First-principles data

formula	symmetry	measured	theory	result
trigonal NbTi3La3Ba2O15	#158	-	DFT-HSE06	calculated minimum direct band gap 4.51 eV; ρ 6.13 g/cm^3; E_hull (compound itself excluded from the hull) 18 meV per atom
3R-CuLaO2	-	-	DFT-HSE06	calculated minimum direct band gap 3.97 eV; calculated SOC-corrected band gap 3.89 eV; ρ 5.39 g/cm^3; E_hull (compound itself excluded from the hull) -38 meV per atom
monoclinic Bi2Sr4O	#14	-	DFT-HSE06	calculated minimum direct band gap 1.03 eV
rhombohedral BN	#160	BN (hexagonal (layered), P63/mmc): smallest direct gap = 6.42 eV (film, 300 K, photocurrent excitation spectroscopy)	DFT-HSE06	calculated minimum direct band gap 9.42 eV
trigonal Sc7As3S6	#162	-	DFT-HSE06	calculated minimum direct band gap 1.77 eV; calculated SOC-corrected band gap 0.30 eV
CaY2ZnAl2Hf2O12	I-42d	-	HSEsol	calculated minimum direct band gap 6.08 eV; ρ 6.16 g/cm^3; E_hull (compound itself excluded from the hull) 16 meV per atom
monoclinic Sc2Mg3O6	#12	-	DFT-HSE06	calculated minimum direct band gap 6.07 eV; ρ 3.61 g/cm^3; E_hull (compound itself excluded from the hull) 76 meV per atom
B8 MgO	-	MgO (Fm-3m): band gap = 7.7 eV (direct, optical)	r2SCAN+U	calculated minimum direct band gap 5.34 eV
cubic Sc2Ag2SF6	#227	-	DFT-HSE06	calculated minimum direct band gap 3.36 eV; calculated SOC-corrected band gap 3.27 eV
Be2B2O5	Cmc21	-	DFT-HSE06	calculated minimum direct band gap 9.79 eV; ρ 3.10 g/cm^3; E_hull (compound itself excluded from the hull) 70 meV per atom
Al2ZnO4 spinel	-	density = 4.62 g/cm³ (gahnite, 298 K)	HSEsol	calculated minimum direct band gap 6.06 eV; ρ 4.71 g/cm^3; E_hull (compound itself excluded from the hull) -70 meV per atom
CaMg4O5	I4/m	-	DFT-HSE06	calculated minimum direct band gap 5.99 eV